PtSeS (P2/m) by r²SCAN+rVV10 => E_f -0.44 eV/atom
Rh2H3 (P-4m2, tetragonal) by PBEsol => E_f -0.02 eV/atom
SbNTeO7 (P1, triclinic) by r²SCAN+D4 => E_f -0.89 eV/atom
bismuth sulfide bromide (P3m1, trigonal) by r²SCAN+rVV10 => E_f -0.60 eV/atom [experimental value: BiSBr (Pnma): formation enthalpy = -168.2 kJ/mol (powder, 298 K, decomposition pressure measurements)]